First-principles data

tetragonal Ni₄Ti₃ [I4/mmm] | PET-OMat-S (machine-learned potential) | formation energy -0.36 eV per atom
ZrRuAs [P31m], on the lattice of ZrRuP | rSCAN | calculated band gap 0.00 eV; vs experiment: unstrained ZrRuAs (P-62m): band gap 0 eV (a metal, no gap)
trigonal Ni₂PtRu₃ [P3m1] | r2SCAN | magnetic moment 0.27 μB per atom
rhombohedral CoMo₇ [R3̄m] | PBEsol+DMFT (remark: not the ground state) | largest lasting moment of a d shell in the paramagnet 1.127 μB | largest instantaneous moment of a d shell 1.777 μB | mass enhancement of the quasiparticles 2.264
tetragonal In₅RuSc [P4/mmm] | PBEsol | density of states within about 0.2 eV of the Fermi level 0.430 states/eV per atom | shear modulus (Hill average) 37.10 GPa | Young's modulus (Hill average) 97.11 GPa | elastic constant C11 143.1 GPa | elastic constant C12 42.28 GPa | elastic constant C13 67.43 GPa
orthorhombic Co₂PtGeSi₂ [Amm2] | PET-OMat-S (machine-learned potential) | volume 14.1 Å³ per atom
C18H16Cl2N4Pd [P-1] | HSE06+D3 (remark: doubtful) | electron effective mass 8.34 electron masses
orthorhombic Al₂CoLu [Cmcm] | r2SCAN | density of states within about 0.2 eV of the Fermi level 0.636 states/eV per atom | shear modulus (Hill average) 58.09 GPa | Young's modulus (Hill average) 147.1 GPa | Poisson's ratio (Hill average) 0.266 | longitudinal speed of sound in a polycrystal 5.043 km/s | transverse speed of sound in a polycrystal 2.847 km/s
monoclinic ordered AlSb₀.₆As₀.₄ [C2] | DD-RSH-CAM | calculated smallest direct gap 2.118 eV
orthorhombic ordered PbS₀.₇₅Te₀.₂₅ [Cmmm] | r2SCAN | calculated band gap 0.46 eV
monoclinic Ti₂CrTe₄ [C2/m], uud spin arrangement | HSE06 (remark: doubtful) | energy relative to the parallel start 5.749 meV per Cr atom
trigonal AlIn₅P₅Sb [P3m1], +2% strain applied along the [11̄00] axis | vdW-DF2 | energy relative to the unstrained cell 2.391 meV/atom | uniaxial stress, positive in tension 1.325 GPa
cubic Fe₇Co [Fm3̄m] | PET-OMat-S (machine-learned potential) | formation energy 0.09 eV per atom
rhombohedral Zr₄C₂AsO [R3̄m] | MS2 (remark: doubtful: it includes the strain energy of another functional's geometry) | formation energy -1.44 eV per atom
B2 CoSi, -1.5% equibiaxial strain in (001) | GW (G₀W₀@PBEsol) | density of states within about 0.2 eV of the Fermi level 0.703 states/eV per atom | spin polarisation near the Fermi level -46.55 %
triclinic GaAlBe₂Si₂As₆ [P1] | PBEsol (remark: doubtful) | electron effective mass 0.34 electron masses
orthorhombic Ni₂Se [Cmcm], -1% strain applied along the [001] axis | PBEsol+DMFT | largest lasting moment of a d shell in the paramagnet 0.173 μB | largest instantaneous moment of a d shell 1.038 μB | mass enhancement of the quasiparticles 1.574
trigonal Ni₂CoTa₃Si₃ [P3m1] | r2SCAN | density 9.812 g/cm³ | mean distance to the nearest neighbour 2.400 Å | lattice constant a 3.863 Å | lattice constant c 10.52 Å | mean distance from the Ta site to its first shell of neighbours 2.610 Å
tetragonal Pd₃Fe [I4/mmm] | r2SCAN | volume 14.4 Å³ per atom
orthorhombic Zr₂PbBaO₆ [Amm2] | HSE06@PBE | calculated smallest direct gap 5.181 eV
monoclinic CoRbSe₂ [C2/c] | r2SCAN | magnetic moment 0.00 μB per atom
orthorhombic MnCrSb₂O₈ [Cmmm], sheared by +1.5% between the [010] and [100] axes | PBEsol+DMFT | calculated band gap 1.41 eV
Ti4CoCu8Al3 [P4/mmm] | r2SCAN | lattice constant a 2.887 Å | lattice constant c 25.68 Å | density 6.516 g/cm³ | mean distance to the nearest neighbour 2.551 Å | shortest distance from Co to its first shell of neighbours 2.444 Å | longest distance from Co to its first shell of neighbours 2.444 Å
orthorhombic PtNiMo₂ [Pmm2], at 4 gigapascals | HSE06 | density of states within about 0.2 eV of the Fermi level 0.506 states/eV per atom | mean Fermi velocity 5.038 10⁵ m/s
cubic CoRu₇ [Fm3̄m] | PBEsol+DMFT | largest lasting moment of a d shell in the paramagnet 0.268 μB | largest instantaneous moment of a d shell 1.591 μB | mass enhancement of the quasiparticles 1.277
triclinic C₈H₇BrSe₂ [P1̄] | r2SCAN+D3(BJ) | volume 12.8 Å³ per atom
monoclinic BiCoTa₃ [P2₁/m] | HSE06 | density of states within about 0.2 eV of the Fermi level 0.409 states/eV per atom
Mg2GeO4 [Fd-3m], at 2.5 GPa | DD-RSH-CAM | calculated band gap 7.36 eV; vs experiment: Mg2GeO4 (spinel, Fd-3m): optical gap 5.1 eV (film, spectroscopic ellipsometry)
tetragonal AlCo₂Ta₂P [I4̄2d] | vdW-DF2 | volume 16.0 Å³ per atom
orthorhombic Cr₂O [Pbcn], at the lattice parameters of Cr₂N | r2SCAN | density of states within about 0.4 eV of the Fermi level 1.066 states/eV per atom | shear modulus (Hill average) 90.14 GPa | Young's modulus (Hill average) 245.8 GPa | Poisson's ratio (Hill average) 0.363 | longitudinal speed of sound in a polycrystal 7.721 km/s | transverse speed of sound in a polycrystal 3.578 km/s
rhombohedral ordered AlP₀.₇₅As₀.₂₅ [R3m], at the lattice parameters of Ga₄P₃As | r2SCAN | mean distance to the nearest neighbour 2.371 Å | mean distance from the Al site to its 4 nearest neighbours 2.384 Å
PdAl6 [P4/mmm] | r2SCAN | density 3.819 g/cm³ | mean distance to the nearest neighbour 2.632 Å | lattice constant a 4.058 Å | lattice constant c 7.086 Å | mean distance from the Al site to its first shell of neighbours 2.781 Å